Computed values

wurtzite GaN (space group P63mc) by r²SCAN+D3(BJ) => volume 12 Å3/atom [experiment: volume = 11.52 Å³/atom (diffraction)]
tetragonal Zr2Ga (space group I4/mcm, no. 140) by DFT (PBEsol) => theoretical density 7.083 g/cc, average nearest-neighbor distance 2.798 angstrom, lattice parameter a 6.619 angstrom, lattice parameter c 5.397 angstrom, average distance from the Ga site to its 10 nearest neighbors 2.818 angstrom [experiment: a = 6.708, c = 5.437 Å (diffraction)]
hexagonal boron nitride (space group P-6m2, no. 187), (0001) in-plane biaxial strain of -3% by DFT-LDA => calculated energy gap 4.3 eV [experiment: unstrained BN (P-6m2): optical gap = 6.04 eV (deep-UV cryogenic micro-photoluminescence of the exciton)]
trigonal AlBPSb (space group P3m1, no. 156) by PET-OMAD-S (machine-learned potential) => volume 19 Å3/atom